How well do first-principles methods describe SrCaGe (Pnma)?

Volume
- calculated, DFT-PBE: 31.02 Å³/atom
- calculated, PET-MAD-S 1.6 (machine-learned potential): 30.41 Å³/atom
- calculated, PET-OMAD-S (machine-learned potential): 29.5 Å³/atom
- calculated, r²SCANh: 30.52 Å³/atom
- calculated, r²SCAN+rVV10: 30.11 Å³/atom
- calculated, HSEsol: 29.91 Å³/atom
- calculated, DFT-PBEsol: 29.67 Å³/atom
- calculated, SevenNet-l3i5 (machine-learned potential): 30.98 Å³/atom
- calculated, vdW-DF-C09: 29.68 Å³/atom
- calculated, hybrid DFT (HSE06): 30.9 Å³/atom
- calculated, DFT (r2SCAN): 30.52 Å³/atom
- calculated, PET-OMat-S (machine-learned potential): 31 Å³/atom
- experiment: 30.77 Å³/atom (diffraction)